First-principles data

tetragonal Mg2Zr2Ti(110) [I4/mmm], 8.5 Å slab / DFT-r2SCAN / work function: 3.61 eV
La5PSe4 [I4/mmm], (110) surface, 9.0 Å film / MS1 / work function: 2.31 eV
BaPdGe3, (100) film, about 9 Å thick, with Pt for the outermost Pd / DFT-r2SCAN (remark: doubtful) / density of states within about 0.2 eV of the Fermi level: 0.385 states/eV per atom
Sc3Ga [P63/mmc], (10-10) surface, 10.7 Å film / vdW-DF (remark: doubtful: it includes the strain energy of another functional's geometry) / surface energy: 1.40 J/m²
CaSnO3 [Cmcm], (110) surface, 9.0 Å film / DFT-HSE06 / ionization energy: 6.71 eV; vs experiment: CaSnO3 (Pnma): ionisation energy = 8.305 eV (film, 12 nm, in situ UPS)
GaAl2BN4 [I-4], (100) surface, 10.6 Å film / DFT-r2SCAN (remark: doubtful: the gap is so narrow that the bands may be crossed or inverted) / calculated smallest direct gap: 0.233 eV
cubic Ta3Mo5 [Im-3m], Ta(Mo)^× center (next to 8 Mo), 32-atom cell, Mo-rich growth conditions / SevenNet-0 (machine-learned potential) / formation energy: 0.44 eV
CuAs2Se [P3m1], sheet, 1 layer / DFT-r2SCAN (remark: doubtful) / work function: 4.38 eV
tetragonal TaRhCoZn [I-4m2] / DFT-PBEsol / formation energy: -0.39 eV per atom
TiSbSe4 [C2/m], sheet, 3 layers / r2SCAN+rVV10 (remark: doubtful) / work function: 5.72 eV
monoclinic Sn2BiSbTe5(010) [Cm], 9.3 Å slab / DFT-PBEsol / electron affinity: 4.25 eV
tetragonal ordered CaSe0.8Te0.2(001) [I4/m], 6.0 Å slab / DFT-r2SCAN / ionization energy: 5.15 eV
rhombohedral Zr2Nb2C3 [R3m], C(i)^× center, 28-atom supercell, referenced to the pure elements / PET-OMat-S (machine-learned potential) / formation energy: -2.01 eV
monoclinic Fe3CoNi6 [P21/m] / DFT-PBEsol / lowest optical phonon at the zone centre (negative if imaginary): 120.5 cm⁻¹
Co2FeGe [Pm-3m] / PET-OMat-S (machine-learned potential) / formation energy: -0.10 eV per atom; vs experiment: Co2FeGe (Fm-3m): formation enthalpy = -46.39 kJ/mol (powder, 298 K, high-temperature direct synthesis calorimetry)
tetragonal Sc3AuIn2(110) [P4/mmm], 9.4 Å slab / DFT-PBEsol / surface energy: 1.17 J/m²
Rb2Ni3S4 [Fmmm], (110) surface, 10.0 Å film / r2SCAN+rVV10 (remark: doubtful: it includes the strain energy of another functional's geometry) / surface energy: 1.03 J/m²
monoclinic Pd4CuSn(010) [C2/m], 8.6 Å slab / DFT-HSE06 / density of states within about 0.2 eV of the Fermi level: 0.295 states/eV per atom
tetragonal V4Cr5(110) [I4/mmm], 12.2 Å slab / mBEEF / work function: 4.80 eV
Cs4RbCuO2Se [P4/mmm], potassium-for-rubidium substitution, 1 in 4 / r2SCANh / calculated widest gap near the Fermi level: 1.816 eV / calculated gap between filled and empty levels: 1.816 eV
rhombohedral Bi2S2Se [R-3m], two-dimensional crystal, number of layers: 1 / HSE06+D3 / calculated band gap: 1.72 eV
delafossite AgGaO2 [R-3m], Li(Ag) center, 1/7 substitution / DFT-r2SCAN / calculated widest gap near the Fermi level: 1.400 eV / calculated gap between filled and empty levels: 1.400 eV; vs experiment: undoped AgGaO2 (R-3m): optical gap = 2.38 eV (optical onset)
monoclinic ordered In0.5Al0.5P0.5Sb0.5(010) [Cc], 17.0 Å slab / DFT-HSE06 / electron affinity: 3.84 eV
trigonal Nb2C(11-20) [P-3m1], 4.7 Å slab / DFT-r2SCAN / density of states within about 0.2 eV of the Fermi level: 0.792 states/eV per atom